{"compound": "Cu2InGaS4", "space_group": "I-42m", "method": "r2SCAN", "volume [Å³/atom]": 19.8}
{"compound": "orthorhombic BaGa3La5", "space_group": "Pnma, orthorhombic", "method": "r2SCAN", "volume [Å³/atom]": 32.7}
{"compound": "orthorhombic Al2Mg2O5", "space_group": "Imma, orthorhombic", "method": "r2SCAN", "volume [Å³/atom]": 9.4}
{"compound": "tetragonal As8Cl7Cs9Mg", "space_group": "P-42m, tetragonal", "method": "r2SCAN+rVV10", "volume [Å³/atom]": 40.7}
{"compound": "Ir2WTe6", "space_group": "P-31m", "method": "r2SCAN+rVV10", "volume [Å³/atom]": 25.7}
{"compound": "rhombohedral Fe3TaVY", "space_group": "R3m, rhombohedral", "method": "PBEsol", "volume [Å³/atom]": 14.1}
{"compound": "monoclinic P5Th6", "space_group": "C2/m, monoclinic", "system": "spin polarisation off", "method": "HSE06", "volume [Å³/atom]": 26.6}
{"compound": "Y5C3P", "space_group": "Cm", "method": "r2SCAN", "volume [Å³/atom]": 20.6}
{"compound": "orthorhombic IrMoNiSi2", "space_group": "Pbcm, orthorhombic", "method": "r2SCAN", "volume [Å³/atom]": 13.2}
{"compound": "monoclinic BiF5Sn", "space_group": "Cc, monoclinic", "method": "r2SCAN+rVV10", "volume [Å³/atom]": 15.1}
{"compound": "tetragonal Au2MgS2", "space_group": "I-42d, tetragonal", "method": "r2SCAN+rVV10", "volume [Å³/atom]": 22.6}
{"compound": "tetragonal BaCr5Fe3", "space_group": "P4/nmm, tetragonal", "method": "r2SCAN", "volume [Å³/atom]": 17.9}
{"compound": "orthorhombic gallium selenide (GaSe)", "space_group": "Pnnm, orthorhombic", "method": "vdW-DF-cx", "volume [Å³/atom]": 22.4, "lab value": "GaSe (P63/mmc): volume 24.13 Å³/atom (diffraction)"}
{"compound": "As2Te3", "space_group": "P21/c", "method": "r2SCAN+rVV10", "volume [Å³/atom]": 30.9, "lab value": "As2Te3 (C2/m): volume 28.25 Å³/atom (diffraction)"}
{"compound": "monoclinic B6Mg3O14Zr", "space_group": "Cm, monoclinic", "method": "r2SCAN", "volume [Å³/atom]": 8.2}
{"compound": "orthorhombic As2Au2CaSr", "space_group": "Pnnm, orthorhombic", "method": "r2SCAN+rVV10", "volume [Å³/atom]": 23.2}
{"compound": "orthorhombic O3ReSr", "space_group": "Pnma, orthorhombic", "method": "r2SCAN", "volume [Å³/atom]": 12.4}
{"compound": "rhombohedral C2Hf5", "space_group": "R-3m, rhombohedral", "method": "r2SCAN", "volume [Å³/atom]": 17.1}
{"compound": "Tl2MoSe4", "space_group": "Pnma", "method": "r2SCAN+rVV10", "volume [Å³/atom]": 30.0}
{"compound": "chromium germanium carbide MAX phase", "method": "r2SCAN", "volume [Å³/atom]": 11.7}
{"compound": "tetragonal niobium dioxide (NbO2)", "space_group": "P4_2/n, tetragonal", "method": "r2SCANh", "volume [Å³/atom]": 14.3, "lab value": "NbO2 (I41/a): volume 11.72 Å³/atom (diffraction)"}
{"compound": "perovskite CaCrO3", "method": "r2SCAN", "volume [Å³/atom]": 10.4}
{"compound": "trigonal AuCuSe5Ta2", "space_group": "P3m1, trigonal", "method": "r2SCAN+rVV10", "volume [Å³/atom]": 20.7}
{"compound": "cubic C5Cr12Ti12", "space_group": "F-43m, cubic", "method": "r2SCAN", "volume [Å³/atom]": 13.4}
{"compound": "CuNbO2(CO3)", "space_group": "Pccn", "method": "r2SCAN", "volume [Å³/atom]": 11.7}
{"compound": "orthorhombic aluminum oxyfluoride (AlOF)", "space_group": "Pmn2_1, orthorhombic", "method": "r2SCAN", "volume [Å³/atom]": 9.3}
{"compound": "TiP-type HfAs", "space_group": "P63/mmc", "system": "no spin", "method": "r2SCAN+rVV10", "volume [Å³/atom]": 19.6}
{"compound": "LaYCrO6", "space_group": "P4/nmm", "method": "r2SCAN", "volume [Å³/atom]": 16.2}
{"compound": "V3Te2Se", "space_group": "Pmmn", "method": "r2SCAN+rVV10", "volume [Å³/atom]": 21.1}
{"compound": "cubic AlBaO6RuSr", "space_group": "F-43m, cubic", "method": "HSE06", "volume [Å³/atom]": 11.7}
{"compound": "orthorhombic LiSm2Te5Y", "space_group": "Immm, orthorhombic", "method": "r2SCAN", "volume [Å³/atom]": 38.4}
{"compound": "Mo20O49", "space_group": "P1", "method": "r2SCAN+U", "volume [Å³/atom]": 17.8}